Ag8Bi7TiF32 in I4/mmm; r2SCAN0; formation enthalpy -2.25 eV atom⁻¹
Ta10Si6N in Pmma, orthorhombic, nonmagnetic calculation; r2SCAN meta-GGA; formation enthalpy -0.66 eV atom⁻¹
ScGa11Si36C36N12 in Cm, monoclinic; r2SCAN meta-GGA; formation enthalpy -0.41 eV atom⁻¹
HfTiO4 in P-1, triclinic; r2SCAN meta-GGA; formation enthalpy -3.55 eV atom⁻¹; vs measured: HfTiO4 (orthorhombic alpha-PbO2 type, disordered, Pbcn): formation enthalpy -2034 kJ/mol (powder, 298 K, oxide-melt solution calorimetry with tabulated oxide enthalpies)
LiAgInF5 in C2/c, monoclinic; r2SCAN+rVV10; formation enthalpy -2.50 eV atom⁻¹
NiP in Cmc2_1, orthorhombic; r2SCAN meta-GGA; formation enthalpy -0.44 eV atom⁻¹
Hg3GeO4 in P1, triclinic; r2SCAN meta-GGA; formation enthalpy -0.86 eV atom⁻¹
NaPtCu in Imma, orthorhombic; r2SCAN+rVV10; formation enthalpy -0.21 eV atom⁻¹
defect chalcopyrite CoGa2S4; r2SCAN+rVV10; formation enthalpy -0.74 eV atom⁻¹
Ba2Pd2Ge in Fdd2; r2SCAN+rVV10; formation enthalpy -0.71 eV atom⁻¹
La4TeS3 in P63/mmc; r2SCAN+rVV10; formation enthalpy -2.30 eV atom⁻¹
Ga2GeS in I-42d, tetragonal; HSE06+D3; formation enthalpy -0.36 eV atom⁻¹
HoAsSe in Pnma; r2SCAN+rVV10; formation enthalpy -1.68 eV atom⁻¹
Ti5NbC6 in C2/m, monoclinic; r2SCAN meta-GGA; formation enthalpy -0.95 eV atom⁻¹
Heusler ScCu2Ga; r2SCAN meta-GGA; formation enthalpy -0.40 eV atom⁻¹
Ba2NdSbO6 in R-3, rhombohedral; r2SCAN meta-GGA; formation enthalpy -2.86 eV atom⁻¹
PrAgCd in Pnma, no spin; r2SCAN meta-GGA; formation enthalpy -0.34 eV atom⁻¹
MoIn3Al8Sb12 in P1, triclinic; r2SCAN+rVV10; formation enthalpy -0.10 eV atom⁻¹
HoSbTe3 in R-3m, rhombohedral; r2SCAN+rVV10; formation enthalpy -0.85 eV atom⁻¹
NiAsO3 in P-31m; r2SCAN+U; formation enthalpy -1.31 eV atom⁻¹
LaCu3Zn2 in Cmcm; r2SCAN meta-GGA; formation enthalpy -0.24 eV atom⁻¹
Rb2Pd3PtO6 in R-3m, rhombohedral; r2SCAN meta-GGA; formation enthalpy -0.94 eV atom⁻¹
rocksalt InN in Fm-3m, cubic; HSE06 hybrid DFT; formation enthalpy 0.28 eV atom⁻¹; vs measured: InN (P63mc): formation enthalpy -17 kJ/mol
BaAlH5 in Pna2_1, orthorhombic; r2SCAN meta-GGA; formation enthalpy -0.44 eV atom⁻¹
Ga2VO4 in Imma, orthorhombic; r2SCAN+U; formation enthalpy -2.17 eV atom⁻¹
defect chalcopyrite ZnGa2Te4; r2SCAN meta-GGA; formation enthalpy -0.47 eV atom⁻¹
Sr4Ge3O10 in I4/mmm, tetragonal; r2SCAN meta-GGA; formation enthalpy -2.54 eV atom⁻¹
Ni4Al in I4/m; r2SCAN meta-GGA; formation enthalpy -0.29 eV atom⁻¹
LaPdCd in P-62m, hexagonal; r2SCAN meta-GGA; formation enthalpy -0.73 eV atom⁻¹
GaSiTe in R-3m, rhombohedral; r2SCAN+D4; formation enthalpy -0.26 eV atom⁻¹
Ag2HgSnSeS3 in Cm, monoclinic; HSE06 hybrid DFT; formation enthalpy -0.32 eV atom⁻¹
Li3UO4 in I4/mmm; r2SCAN+U; formation enthalpy -2.82 eV atom⁻¹